First-principles data

- trigonal Sn2TiSSe5 [P3m1, No. 156]: HSE06 calculated band gap 1.02 eV
- hexagonal WS2 [P-6m2, No. 187], +0.75% biaxial strain in the (0001) plane: CHGNet 0.3.0+D3(BJ) (machine-learned potential) volume 18.1 Å³/atom; vs expt.: unstrained WS2 (R3m): volume 17.74 Å³/atom (diffraction)
- orthorhombic Ba2ZnAl [Imm2, No. 44], -1.5% biaxial strain in the (100) plane: N12 (remark: doubtful: the k-mesh, or the interpolation on it, may be too coarse) density of states within about 0.2 eV of the Fermi level 0.730 states/eV per atom, mean Fermi velocity 3.687 10⁵ m/s, energy relative to the unstrained cell 3.141 meV/atom
- trigonal BiSb5Te9 [P3m1, No. 156]: HSEsol calculated smallest direct gap 0.436 eV
- orthorhombic NaAgS [Cmme, No. 67]: SevenNet-0 (machine-learned potential) shear modulus (Hill average) 8.79 GPa, Young's modulus (Hill average) 23.89 GPa, Poisson's ratio (Hill average) 0.358, longitudinal speed of sound in a polycrystal 3.310 km/s, transverse speed of sound in a polycrystal 1.556 km/s, elastic Debye temperature 178.7 K
- orthorhombic Cu2GeS3 [Imm2, No. 44], +1.5% biaxial strain in the (001) plane: r2SCAN volume 18.5 Å³/atom
- In2S3 [Cm]: SevenNet-0 (machine-learned potential) volume 31.4 Å³/atom; vs expt.: In2S3 (R-3c): volume 21.83 Å³/atom (diffraction)
- rhombohedral Mn5Ge [R32, No. 155]: HSE06 (remark: not the ground state; doubtful) volume 16.6 Å³/atom
- AlCo2 [Fd-3m]: PBEsol density of states within about 0.2 eV of the Fermi level 1.311 states/eV per atom, spin polarisation near the Fermi level -49.99 %, largest spin moment on one atom 1.188 μB
- rhombohedral NiRhF6 [R-3, No. 148]: OFR2 largest spin moment on one atom 1.734 μB
- In4AlAsSb4 [R3m]: PET-OMat-S (machine-learned potential) volume 33.8 Å³/atom
- monoclinic AgZnAlSe3 [Cc, No. 9]: PBEsol volume 23.5 Å³/atom
- tetragonal ScIrFeB2 [I-4m2, No. 119]: HSE06 volume 11.5 Å³/atom
- orthorhombic Cs3VO4 [Imm2, No. 44]: HSE06 calculated band gap 4.99 eV
- orthorhombic Ga2Sn4BiAs [Aem2, No. 39]: HSE06 density of states within about 0.4 eV of the Fermi level 0.078 states/eV per atom
- monoclinic OsTeSe [P2/m, No. 10]: PET-OMat-S (machine-learned potential) bulk modulus 126 GPa
- Ca4Ir2Ni2AlGa [C2]: MACE-MPA-0 (machine-learned potential) shear modulus (Hill average) 36.78 GPa, Young's modulus (Hill average) 93.96 GPa, Poisson's ratio (Hill average) 0.277, longitudinal speed of sound in a polycrystal 4.385 km/s, transverse speed of sound in a polycrystal 2.434 km/s, elastic Debye temperature 295.9 K
- monoclinic Ag2CdGeTe3Se [Cm, No. 8]: HSE06 calculated band gap 0.56 eV
- fcc Ir [Fm-3m], +1.5% biaxial strain in the (110) plane: r2SCAN density of states within about 0.2 eV of the Fermi level 0.932 states/eV per atom, mean Fermi velocity 7.727 10⁵ m/s, energy relative to the unstrained cell 15.36 meV/atom, mean in-plane stress, positive in tension 11.26 GPa
- monoclinic Sc3Au2Al4 [C2/m, No. 12]: r²SCAN-L (remark: doubtful: it includes the strain energy of another functional's geometry) energy of formation -0.63 eV/atom
- Ga3Al2P4As [R3m]: SOGGA11 energy of formation -0.51 eV/atom
- tetragonal BaLaS2Br [P4/nmm, No. 129]: rSCAN density of states within about 0.2 eV of the Fermi level 0.193 states/eV per atom
- tetragonal Sr2Ti2O5 [P4/mmm, No. 123]: PBEsol energy of formation -3.01 eV/atom
- cubic MgMnRh2 [Fm-3m, No. 225], on the lattice of MgTaRh2: BLYP density of states within about 0.2 eV of the Fermi level 1.072 states/eV per atom, mean Fermi velocity 2.740 10⁵ m/s, spin polarisation near the Fermi level 51.64 %, largest spin moment on one atom 3.870 μB